optB88-vdW gives a neutral Co vacancy in RhCo2Al4 in R-3m (28-atom cell) a density of electronic states g(E) within roughly 0.4 eV on either side of the Fermi level of 0.490 states/eV per atom.

DFT-r2SCAN gives LaSm<sub>3</sub>N<sub>4</sub> in #221 a largest local spin magnetic moment μ<sub>spin</sub> of 4.950 Bohr magnetons.

DFT-PBEsol predicts that cadmium on the indium site (next to 4 S) in ordered In<sub>3</sub>Se<sub>1.5</sub>S<sub>2.5</sub> in #160 (1 in 12) has a density of electronic states g(E) within roughly 0.4 eV on either side of the Fermi level of 0.268 states/eV per atom.

optB88-vdW predicts that the (010) surface of BaWN3 in C2/m (7.7 Å film) has a calculated direct gap E<sub>g</sub>,dir of 1.128 eV.

DFT (LDA) predicts that CuTiGe in #139 has a density of electronic states g(E) within roughly 0.2 eV on either side of the Fermi level of 0.352 states/eV per atom.

DFT-HSE06 gives a neutral missing bismuth atom in Mg<sub>3</sub>Rh<sub>3</sub>Bi in #166 (28-atom cell) a density of electronic states g(E) within roughly 0.4 eV on either side of the Fermi level of 0.217 states/eV per atom.

DFT-r2SCAN gives Au substituting for Rh in ScMnRh2 in Fm-3m (1 in 16) (remark: doubtful) a net spin magnetisation per cell of 37.12 Bohr magnetons.

DFT-PBEsol predicts that a neutral nitrogen-on-zinc antisite in V<sub>2</sub>ZnN in #194 (32-atom cell, from the pure elements) has a formation energy of 1.3 eV.

r²SCAN+SOC predicts that the (0001) facet of ScPt<sub>2</sub>Zn<sub>2</sub>Ga<sub>2</sub> in #166 (20.7 Å film) has a density of electronic states g(E) within roughly 0.2 eV on either side of the Fermi level of 0.423 states/eV per atom.

PET-MAD-S 1.6 (machine-learned potential) gives rock-salt YTe in Fm-3m a volume per atom of 29 Å3/atom. Measurements on YTe (Fm-3m) find a volume of 28.30 Å³/atom (diffraction).

DFT-HSE06 predicts that the (11-20) facet of Ti<sub>3</sub>WAl<sub>2</sub>C<sub>2</sub> in #156 (7.5 Å film) (remark: doubtful: it includes the strain energy of another functional's geometry) has an E<sub>surf</sub> of 2.8 J/m2.

DFT-r2SCAN predicts that the (100) surface of Ir3RhIn4 in I4/mmm (11.4 Å film) has an E<sub>surf</sub> of 1.1 J/m2.